crystal & space group & system & functional & remark & result & measured \\
\hline
L10 VPt & - & ε_[001] = +1%, uniaxial & r²SCAN-L & - & atomic volume 14.3 Å3/atom & unstrained VPt (P4/mmm): volume = 14.08 Å³/atom (diffraction) \\
KLa$_2$F$_7$ & Cmmm & - & PET-MAD-S 1.6 (machine-learned potential) & - & E$_f$ -4.11 eV per atom & - \\
MgZnO2 & P-4m2 & +1% biaxial strain in the (001) plane & DFT (PBEsol) & without LO-TO splitting & highest-frequency Γ mode without LO–TO splitting 596 cm^-1 & - \\
GeSi$_3$C$_6$ & Cm & at 15 gigapascals & r2SCAN meta-GGA & - & maximum distance from Si to its first-shell neighbors 1.906 Å; volume change -6.025 % & - \\
SnGe$_3$Se$_8$ & P$\bar{4}$ & - & PET-MAD-S 1.6 (machine-learned potential) & - & elastic stiffness coefficient c$_{44}$ 21.12 GPa; Poisson's ratio (Voigt–Reuss–Hill average) 0.240; polycrystalline longitudinal elastic wave velocity v$_l$ 2.775 km/s; polycrystalline shear wave velocity 1.624 km/s; θ$_D$^el 174.6 K & - \\
Ba$_4$Ag & Pm$\bar{3}$m & - & SevenNet-0 (machine-learned potential) & - & compression modulus 10 GPa & - \\
TaNbCu3Al3 & P4mm & -1.5% biaxial strain in the (001) plane & DFT (PBEsol) & - & lowest ω$_{opt}$(Γ) (< 0 if imaginary) 113.1 cm^-1 & - \\
SiGe$_3$ & R3m & - & HISS & - & atomic volume 21.7 Å3/atom & - \\
InGaPSb & P2$_1$/m & - & PET-OMat-S (machine-learned potential) & - & atomic volume 24.0 Å3/atom & - \\
CuIn$_2$ & P4/mmm & - & PET-OMat-S (machine-learned potential) & - & atomic volume 22.0 Å3/atom & - \\
Hg$_4$Zn$_2$S$_3$Se$_3$ & P3m1 & -0.75% biaxial strain parallel to (0001) & DFT-LDA & - & elastic strain energy 0.768 meV per atom; ⟨σ$_∥$⟩ (tension positive) -0.679 GPa & - \\
Hf$_2$NbV$_5$S$_{12}$ & P1 & +2.4% biaxial strain parallel to (001) & MACE-MPA-0 (machine-learned potential) & without LO-TO splitting & highest-frequency Γ mode without LO–TO splitting 382 cm^-1 & - \\
Mg$_3$Zn$_4$O$_7$ & R3m & - & r²SCANh+SOC & - & computed direct band gap 2.638 eV & - \\
AlBNP & P3m1 & - & vdW-DF-cx & - & computed direct band gap 1.376 eV & - \\
SiGe & P6$_3$mc & - & DFT (PBEsol) & - & lowest ω$_{opt}$(Γ) (< 0 if imaginary) 61.18 cm^-1 & - \\
Ga$_2$PSb & P$\bar{4}$m2 & - & r2SCAN meta-GGA & - & computed bandgap energy 0.49 eV & - \\
GeSi3 & R3m & -1.6% biaxial strain in the (0001) plane & Tersoff (force field) & - & elastic strain energy 7.017 meV per atom; ⟨σ$_∥$⟩ (tension positive) -3.467 GPa & - \\
SnGe$_7$ & Pmm2 & - & optB88-vdW & - & average DOS within approximately ±0.2 eV of the Fermi level 0.043 states/eV per atom & - \\
Al$_4$P$_3$As & R3m & -0.5% biaxial strain parallel to (0001) & PET-OMat-S (machine-learned potential) & - & elastic strain energy 0.590 meV per atom; ⟨σ$_∥$⟩ (tension positive) -0.888 GPa & - \\
Ta$_2$TiMo$_9$ & Immm & - & DFT (PBEsol) & - & compression modulus 255 GPa & - \\
MgZr$_2$Rh & P4mm & ε_[110] = +1.5%, uniaxial & PET-OMAD-S (machine-learned potential) & without LO-TO splitting & highest-frequency Γ mode without LO–TO splitting 303 cm^-1 & - \\
CuO & P4$_2$/mmc & - & DFT-LDA & - & atomic volume 10.3 Å3/atom & CuO (C2/c): volume = 9.85 Å³/atom (diffraction) \\
TiZrAg & I4mm & - & DFT (PBEsol) & - & θ$_D$^el 313.3 K & - \\
Sc2InAlN4 & Pm & +1.5% biaxial strain in the (010) plane & r²SCAN+rVV10 & - & elastic strain energy 3.855 meV per atom; ⟨σ$_∥$⟩ (tension positive) 3.302 GPa & - \\
Mg$_6$ZnGa & I4/mmm & - & DFT (PBEsol) & without LO-TO splitting & highest-frequency Γ mode without LO–TO splitting 249 cm^-1 & - \\
hexagonal diamond Si & P63/mmc & +0.75% biaxial strain in the (0001) plane & PET-OMat-S (machine-learned potential) & - & elastic strain energy 1.601 meV per atom; ⟨σ$_∥$⟩ (tension positive) 1.636 GPa & - \\
KNa$_2$As & R3m & - & DFT (PBEsol) & - & computed bandgap energy 0.00 eV & - \\
LiNbO3-type ZnGeO3 & R3c & - & BEEF-vdW & - & computed bandgap energy 1.36 eV & - \\
ZrTiCu & I4mm & - & PBEsol+DMFT & - & computed bandgap energy 0.00 eV & - \\
Ge$_2$Sn$_4$Se$_5$Te & P3m1 & -1% biaxial strain parallel to (11$\bar{2}$0) & N12 & without LO-TO splitting & highest-frequency Γ mode without LO–TO splitting 175 cm^-1 & - \\
ScGe$_2$SbSe$_5$ & Cm & - & r2SCAN meta-GGA & - & directionally averaged hole effective mass (harmonic mean) 0.264 mₑ & - \\
GaAl$_3$P$_3$As & Pmm2 & - & r2SCAN meta-GGA & - & length of lattice vector a 3.902 Å; unit-cell edge length b 3.902 Å; c 11.03 Å; mass per unit volume 3.148 g/cc; nearest-neighbor distance averaged over all atoms 2.382 Å & - \\